At the GGA-PBEsol level, Ge2SnSe2Te in Imm2 shows a lattice constant a of 4.084 Å, a lattice constant b of 5.822 Å, a lattice constant c of 12.54 Å, a density of 6.121 g/cm³ and a mean distance to the nearest neighbour of 2.770 Å.

According to GGA-PBEsol, CsPbI3 in I4/mcm (+1.2% uniaxial strain along [100]) has a lattice constant c of 12.68 Å, a density of 5.072 g/cm³, a mean distance to the nearest neighbour of 3.304 Å, a shortest distance from I to its first shell of neighbours of 3.158 Å, a longest distance from I to its first shell of neighbours of 3.171 Å and a mean transverse strain of -0.454 %.

At the MACE-MPA-0 (machine-learned potential) level, MgCd4O5 in R3m shows a shear modulus (Hill average) of 20.73 GPa, a Young's modulus (Hill average) of 57.83 GPa, an elastic constant C11 of 120.4 GPa, an elastic constant C12 of 67.93 GPa, an elastic constant C13 of 73.62 GPa and an elastic constant C33 of 165.7 GPa.

When Cr2Al (I4/mmm) is measured, the formation enthalpy is -32.7 kJ/mol (C11). According to LAK, MoSi2-type Cr2Al (remark: doubtful: it includes the strain energy of another functional's geometry) has a formation energy of 0.23 eV/atom.

According to PBEsol+D3, Mg4GeSiO8 in P3m1 (-0.8% strain applied along the [0001] axis) has a calculated band gap of 3.96 eV.

According to TPSS, strontium bismuth niobium oxide (Sr2BiNbO6) in P4/mmm (remark: doubtful: it includes the strain energy of another functional's geometry) has a formation energy of -2.26 eV/atom.

In experiments on unstrained Nb5Si3 (I4/mcm), the band gap is 0 eV (metallic, no gap). According to optB88-vdW, niobium silicide (Nb5Si3) in I4/mcm (+3% equibiaxial strain in (001)) has a calculated band gap of 0.00 eV.

At the r²SCAN level, thorium technetium silicide (ThTc2Si2) in I4/mmm (+0.8% equibiaxial strain in (001)) (remark: doubtful) shows an energy relative to the unstrained cell of 0.853 meV/atom.

Experimentally, AgBiS2 (alloy, Fm-3m) has a band gap of 0.98 eV (295 K, UV-Vis-NIR absorption). According to revPBE, silver bismuth sulfide (AgBiS2) in R-3m has a calculated band gap of 0.59 eV.

As measured, WO3 (P21/c) has a band gap of 2.7 eV (indirect). According to HSE06@PBE, WO3 in P4/nmm has a calculated band gap of 2.18 eV.

According to GGA-PBEsol, intermetallic LiPd4Au2Cd in Pmmm (remark: doubtful: it includes the strain energy of another functional's geometry) has a formation energy of -0.23 eV/atom.

At the AM05 level, ordered Si2.5Ge0.5N4 in Pm shows a mean electron effective mass of 0.51 m_e.

At the GGA-PBEsol level, intermetallic MnCoPdNi in Pmm2 shows a volume of 12.2 Å³/atom.

At the GGA-PBEsol level, lanthanum yttrium titanium oxide (LaYTi2O6) in P4/mmm shows a lattice constant a of 5.484 Å, a lattice constant c of 3.867 Å, a density of 5.991 g/cm³, a mean distance to the nearest neighbour of 2.095 Å, a shortest distance from O to its first shell of neighbours of 1.933 Å and a longest distance from O to its first shell of neighbours of 1.939 Å.

According to SevenNet-0 (machine-learned potential), BaCaF2Cl2 in P4mm (+0.8% strain applied along the [001] axis) has a volume of 20.9 Å³/atom.

According to LDA, cadmium chloride (CdCl2) in R-3m (-0.75% strain applied along the [1-100] axis) (remark: without LO-TO splitting) has a highest zone-center phonon frequency of 239 cm-1.

According to GGA-PBE, InGa2SbAs2 in P3m1 (remark: without LO-TO splitting) has a highest zone-center phonon frequency of 239 cm-1.

Experiment gives unstrained SiC (3C (zinc blende), F-43m) a highest zone-centre phonon of 797.5 cm⁻¹ (292 K, FTIR reflectance). According to GGA-PBEsol, 3C-SiC in F-43m (+2% uniaxial strain along [110]) (remark: without LO-TO splitting) has a highest zone-center phonon frequency of 786 cm-1.

According to GGA-PBE, nickel cobalt oxide (NiCoO2) in R-3m (remark: doubtful) has a density of states within about 0.2 eV of the Fermi level of 0.425 states/eV per atom and a mean Fermi velocity of 2.351 10⁵ m/s.

According to GGA-PBEsol, indium gallium aluminum arsenide (In2Ga2AlAs5) in R3m (ordered R3m structure with 29% unlike-atom pairs) has a lattice constant a of 4.125 Å, a lattice constant c of 50.57 Å, a density of 5.151 g/cm³ and a mean distance to the nearest neighbour of 2.484 Å.

At the PBE+D3(BJ) level, WMoS2Se2 in R3m shows a volume of 18.5 Å³/atom.

According to PET-OMAD-S (machine-learned potential), ordered In0.25Sc0.75N in Pmm2 has a volume of 13.5 Å³/atom.

At the LDA level, strontium titanium cobalt oxide (Sr2TiCoO6) in P4/mmm (+1.5% strain applied along the [001] axis) shows a density of states within about 0.2 eV of the Fermi level of 0.461 states/eV per atom and a spin polarisation near the Fermi level of -88.14 %.

At the GFN1-xTB (tight binding) level, Ga3SbN4 in Cm (remark: without LO-TO splitting) shows a highest zone-center phonon frequency of 600 cm-1.